Calculated properties

Q: What does r²SCAN give for Mo2Al2C [P63/mmc]?
A: The density is 5.910 g/cm³, the mean distance to the nearest neighbour is 2.309 Å, the lattice constant a is 3.005 Å, the lattice constant c is 18.54 Å and the mean distance from the Al site to its 10 nearest neighbours is 2.885 Å.

Task: estimate the HSE06 result for Sr5CaGa4As8 [C2].
Answer: density 4.700 g/cm³, mean distance to the nearest neighbour 2.677 Å, lattice constant a 13.44 Å, lattice constant b 10.50 Å, lattice constant c 6.790 Å and β of the conventional cell 90.27 °

Q: What does GGA-PBEsol give for GdGeO [C2/m, No. 12]?
A: The density is 7.620 g/cm³, the mean distance to the nearest neighbour is 2.353 Å, the lattice constant a is 6.669 Å, the lattice constant b is 3.852 Å, the lattice constant c is 8.634 Å and the β of the conventional cell is 104.9 °.

Experimentally, CsSrI3 (Cmcm) has a = 4.815, b = 15.784, c = 12.378 Å (on the paper's own axes). Experimentally, CsSrI3 (Cmcm) has a density of 4.25 g/cm³ (single crystal, Eu-doped).
Q: What does r²SCAN give for cesium strontium iodide [Cmcm, No. 63]?
A: The density is 4.114 g/cm³, the mean distance to the nearest neighbour is 3.402 Å, the lattice constant a is 4.855 Å, the lattice constant b is 16.07 Å, the lattice constant c is 12.44 Å and the mean distance from the Sr site to its 6 nearest neighbours is 3.296 Å.

Task: estimate the HSE06 result for MgCdZn2S4 [I-42m].
Answer: density 3.747 g/cm³, mean distance to the nearest neighbour 2.397 Å, lattice constant a 5.576 Å, lattice constant c 11.28 Å and mean distance from S to its 4 nearest neighbours 2.426 Å

In the lab, Pt2Si (I4/mmm) shows a density of 16.268 g/cm³ (X-ray).
Task: estimate the r²SCAN result for diplatinum silicide [Fm-3m, No. 225].
Answer: density 15.01 g/cm³, mean distance to the nearest neighbour 2.468 Å, lattice constant a 5.699 Å and mean distance from the Pt site to its 4 nearest neighbours 2.468 Å

Q: What does r2SCAN+rVV10 give for CrV2S6 [P-31m, No. 162]?
A: The density is 3.612 g/cm³, the mean distance to the nearest neighbour is 2.356 Å, the lattice constant a is 5.685 Å, the lattice constant c is 5.687 Å, the mean distance from V to its 6 nearest neighbours is 2.355 Å and the mean distance from Cr to its 6 nearest neighbours is 2.360 Å.

Q: What does GGA-PBEsol give for Zn2SeTe [Pmc2_1, No. 26]?
A: The density is 5.591 g/cm³, the mean distance to the nearest neighbour is 2.491 Å, the lattice constant a is 4.137 Å, the lattice constant b is 7.138 Å, the lattice constant c is 6.787 Å and the mean distance from the Zn site to its 4 nearest neighbours is 2.536 Å.